DFT results

compound  space group  case  experimental value  functional  remark  result
Mg1 Mo1 O6 Ti1  No. 149  -  -  r²SCAN  -  formation energy from the elements -2.67 eV/atom
K2 S3 Sc6 Se6  No. 162  -  -  r²SCAN  -  bulk elastic modulus 46 GPa
N1 O1 Sc2  No. 227  -  -  r²SCAN  -  magnetization M 0.00 μ_B/atom
Ag1 I5 Li4  No. 82  -  -  r2SCAN+rVV10  -  bulk elastic modulus 19 GPa
aluminium antimonide  No. 55  -  AlSb (F-43m): volume = 28.86 Å³/atom (diffraction)  r2SCAN+rVV10  -  volume per atom 29.8 Å³/atom
Li4Ho3ScTe8  R-3m  -  -  the Wannier-Mott model (on r2SCAN's masses and permittivity)  by the Wannier-Mott model; 4f levels left out  calculated Eb of the optical-gap exciton 0.04 eV
H1 N2 O2 P1 Ra2  No. 19  -  -  r2SCAN+D4  -  volume per atom 15.7 Å³/atom
C2 Ti1 Zr2  No. 164  (10-12) surface plane  -  r2SCAN+rVV10  -  surface energy 1.98 J/m^2
ScPt7  Fm-3m  -  -  GGA-PBEsol  -  volume per atom 15.3 Å³/atom
Pd2 Si1 Zn1  No. 4  (10-2) surface plane, slab: large  -  RPBE  -  DFT-RPBE adsorption energy E_ads of H 0.01 eV; adsorption energy of CO calculated with the RPBE functional -0.79 eV; RPBE adsorption energy of H relative to that of CO 0.80 eV
Pt4 Sn1  No. 83  -  -  r²SCAN  -  volume per atom 16.1 Å³/atom
Ir1 Li3 Mg2  No. 166  -  -  r²SCAN  -  magnetization M 0.00 μ_B/atom
La5 O18 Sc3 Ti3  No. 2  (100) surface plane  -  r²SCAN  -  surface energy 1.25 J/m^2
CoRu3  P63/mmc  (20-21) surface  -  r²SCAN  -  work function 4.95 eV
double perovskite Ba2MgWO6  Fm-3m  -  -  r²SCAN  -  hole self-trapping energy 0.46 eV; position of the hole polaron level relative to the valence band edge 1.61 eV
B1 Be3 N3  No. 160  -  -  HSE  -  calculated bandgap 5.85 eV
GaAlTe2  R3m  -  -  DD-r2SCANH with spin-orbit coupling  -  DD-r2SCANH minimum direct gap minus fundamental gap 0.68 eV
Nd1 Ni1 Si2  No. 63  (110) surface plane, no spin  -  r²SCAN  -  work function 2.97 eV
Co1 Ni4 Y1  No. 65  -  -  r²SCAN  -  theoretical density 7.88 g cm⁻³; decomposition energy ΔEd (compound minus competing phases) 18 meV per atom; cohesive energy per atom 4.82 eV/atom; DOS at the Fermi level 0.72 per eV per atom
Al1 Cu3 In2 Te6  No. 122  -  -  r2SCAN+rVV10  -  magnetization M 0.00 μ_B/atom
C20 Cu1 Hf8 Nb4 S16 Ti20  No. 156  (0001) surface plane, slab: large  -  r²SCAN  -  oxygen adsorption energy calculated with the r²SCAN functional 2.09 eV
Ge6 La5 Th3  No. 146  (10-11) surface plane  -  r²SCAN  -  surface energy 1.10 J/m^2
Hf1 Ru8 Si7  No. 123  -  -  r²SCAN  -  magnetization M 0.00 μ_B/atom
N3 V2 Zr1  No. 71  -  -  r²SCAN  -  theoretical density 6.35 g cm⁻³; decomposition energy ΔEd (compound minus competing phases) 86 meV per atom; cohesive energy per atom 6.37 eV/atom; DOS at the Fermi level 0.27 per eV per atom